Q: What does HSEsol give for GdYN2 (space group P-6m2)?
A: The net moment is 1.8 μB per atom.

Task: estimate the RPBE result for LaVO2S (space group P4/mmm) (remark: not the ground state).
Answer: net moment 0.3 μB per atom

Q: What does DFT-PBE give for Fe2AuGe2 (space group Pmma)?
A: The net moment is 0.8 μB per atom.

Task: estimate the DFT-PBE result for L10 FeNi (space group P4/mmm).
Answer: net moment 1.6 μB per atom
As measured, FeNi (alloy, Fm-3m) has a saturation moment per atom of 1.64 μB (magnetic induction).

Task: estimate the DFT-r2SCAN result for BaMnP2O8 (space group P-3m1).
Answer: net moment 0.0 μB per atom

Task: estimate the DFT-PBE result for GdCo4B4 (space group P42/nmc) (+1.2% uniaxial strain along [110]).
Answer: net moment 0.8 μB per atom

Task: estimate the PBE+U result for MgGd4Rh (space group F-43m).
Answer: net moment 5.0 μB per atom

Q: What does DFT-PBEsol give for Fe5CoSe6 (space group P-3m1)?
A: The net moment is 1.1 μB per atom.

Q: What does DFT-HSE06 give for cubic perovskite BaCrO3 (remark: not the ground state)?
A: The net moment is 0.4 μB per atom.

Q: What does DFT-PBE give for VTaSe4 (space group Cmmm)?
A: The net moment is 0.3 μB per atom.

Q: What does DFT-PBE give for CrAlO2Cl2 (space group Pmm2) (+3% strain along the [010] axis, no transverse cell relaxation)?
A: The net moment is 0.5 μB per atom.

Task: estimate the DFT-PBE result for ScCrBC (space group Pmmn).
Answer: net moment 0.0 μB per atom

Task: estimate the AM05+U result for CuFeC2O6 (space group R-3).
Answer: net moment 0.5 μB per atom

Task: estimate the WC result for half-Heusler HoAuSn.
Answer: net moment 1.2 μB per atom

Q: What does DFT (LDA) give for MnVN2Br2 (space group P-6m2)?
A: The net moment is 0.9 μB per atom.

Task: estimate the DFT-r2SCAN result for CoGa (space group Pm-3m) (lattice fixed to that of CoFe).
Answer: net moment 0.1 μB per atom